{"formula": "Ga4PAs2Sb", "sg": "P3m1", "xc": "GFN1-xTB (tight binding)", "lowest Γ-point phonon frequency excluding acoustic modes (imaginary reported as negative) [cm⁻¹]": 29.68}
{"formula": "Cu2SeTe", "sg": "P-6m2", "xc": "DFT (PBEsol)", "lowest Γ-point phonon frequency excluding acoustic modes (imaginary reported as negative) [cm⁻¹]": 87.28}
{"formula": "NbTe2", "case": "sheet", "xc": "DFT (PBE)", "lowest Γ-point phonon frequency excluding acoustic modes (imaginary reported as negative) [cm⁻¹]": 101.0}
{"formula": "Al4P2AsSb", "sg": "R3m", "xc": "DFT (PBE)", "lowest Γ-point phonon frequency excluding acoustic modes (imaginary reported as negative) [cm⁻¹]": 50.63}
{"formula": "FeCoZnSi", "sg": "F-43m", "xc": "PET-OMat-S (machine-learned potential)", "lowest Γ-point phonon frequency excluding acoustic modes (imaginary reported as negative) [cm⁻¹]": 146.4}
{"formula": "ZrGeN2", "sg": "P4/mmm", "xc": "DFT (PBEsol)", "lowest Γ-point phonon frequency excluding acoustic modes (imaginary reported as negative) [cm⁻¹]": -159.9}
{"formula": "wurtzite zinc monosulfide", "sg": "P63mc", "case": "+3% [1-100] uniaxial strain", "xc": "DFT (PBE)", "lowest Γ-point phonon frequency excluding acoustic modes (imaginary reported as negative) [cm⁻¹]": 67.64, "mean clamped-ion dielectric constant": 5.865, "zero-frequency electronic refractive index (directional average)": 2.422, "measured": "unstrained ZnS (cubic, F-43m): electronic permittivity = 5.13; unstrained ZnS (zincblende, F-43m): refractive index = 2.25 (at 10600 nm)"}
{"formula": "YPbPI2", "sg": "P-6m2", "case": "P = 6 GPa", "xc": "PET-OMAD-S+D3(BJ) (machine-learned potential)", "lowest Γ-point phonon frequency excluding acoustic modes (imaginary reported as negative) [cm⁻¹]": -193.7}
{"formula": "In2GaAlS6", "sg": "R3", "xc": "SevenNet-l3i5+D3(BJ) (machine-learned potential)", "lowest Γ-point phonon frequency excluding acoustic modes (imaginary reported as negative) [cm⁻¹]": 59.39}
{"formula": "Ga3Al3As5Sb", "sg": "P3m1", "xc": "DFT-LDA", "lowest Γ-point phonon frequency excluding acoustic modes (imaginary reported as negative) [cm⁻¹]": 36.37}
{"formula": "GeBiInSe4", "sg": "I-4m2", "xc": "DFT-LDA", "lowest Γ-point phonon frequency excluding acoustic modes (imaginary reported as negative) [cm⁻¹]": -97.12}
{"formula": "Sr2AsNbO6", "sg": "P4/mmm", "xc": "SevenNet-l3i5 (machine-learned potential)", "lowest Γ-point phonon frequency excluding acoustic modes (imaginary reported as negative) [cm⁻¹]": -235.5}
{"formula": "TaPt2Si3", "sg": "Pmc21", "xc": "PET-OMat-S (machine-learned potential)", "lowest Γ-point phonon frequency excluding acoustic modes (imaginary reported as negative) [cm⁻¹]": 37.55}
{"formula": "Ti3IrSi4", "sg": "Pm", "xc": "MACE-MPA-0 (machine-learned potential)", "lowest Γ-point phonon frequency excluding acoustic modes (imaginary reported as negative) [cm⁻¹]": 73.34}
{"formula": "RuRhAl", "sg": "I4mm", "xc": "PET-OMat-S (machine-learned potential)", "lowest Γ-point phonon frequency excluding acoustic modes (imaginary reported as negative) [cm⁻¹]": 124.6}
{"formula": "cubic CsCdCl3", "sg": "Pm-3m", "xc": "DFT (PBEsol)", "lowest Γ-point phonon frequency excluding acoustic modes (imaginary reported as negative) [cm⁻¹]": 50.09, "mean clamped-ion dielectric constant": 3.570, "zero-frequency electronic refractive index (directional average)": 1.889, "birefringence (ne − no)": 0.000, "measured": "CsCdCl3 (P63/mmc): refractive index = 1.737 (at 589 nm, in the basal plane, grain immersion in white light)"}
{"formula": "tungsten monophosphide", "sg": "P-6m2", "case": "(0001) plane strained biaxially by +1.5%", "xc": "PET-OMat-S (machine-learned potential)", "lowest Γ-point phonon frequency excluding acoustic modes (imaginary reported as negative) [cm⁻¹]": 343.4}
{"formula": "NaMgAlSe3", "sg": "C2/c", "xc": "MACE-MPA-0 (machine-learned potential)", "lowest Γ-point phonon frequency excluding acoustic modes (imaginary reported as negative) [cm⁻¹]": -109.7}
{"formula": "lanthanum hexaboride", "sg": "Pm-3m", "case": "+4.5% shear deformation between [110] and [001]", "xc": "PET-OMat-S (machine-learned potential)", "lowest Γ-point phonon frequency excluding acoustic modes (imaginary reported as negative) [cm⁻¹]": 150.3}
{"formula": "elemental sulfur", "sg": "P3121", "case": "(11-20) plane strained biaxially by +1.6%", "xc": "PBE+D3(BJ)", "lowest Γ-point phonon frequency excluding acoustic modes (imaginary reported as negative) [cm⁻¹]": 123.3}
{"formula": "SrIn2As2", "sg": "P63/mmc", "xc": "MACE-MPA-0 (machine-learned potential)", "lowest Γ-point phonon frequency excluding acoustic modes (imaginary reported as negative) [cm⁻¹]": 30.64}
{"formula": "SnGeHfZrO6", "sg": "R3m", "xc": "MACE-MPA-0 (machine-learned potential)", "lowest Γ-point phonon frequency excluding acoustic modes (imaginary reported as negative) [cm⁻¹]": 67.40}
{"formula": "nickel ditelluride", "case": "2D form", "xc": "PET-OMat-S (machine-learned potential)", "lowest Γ-point phonon frequency excluding acoustic modes (imaginary reported as negative) [cm⁻¹]": 102.5}
{"formula": "strontium aluminum tantalate", "sg": "I4/m", "xc": "DFT (PBEsol)", "lowest Γ-point phonon frequency excluding acoustic modes (imaginary reported as negative) [cm⁻¹]": -40.67, "mean clamped-ion dielectric constant": 4.404, "zero-frequency electronic refractive index (directional average)": 2.099, "birefringence (ne − no)": 0.000}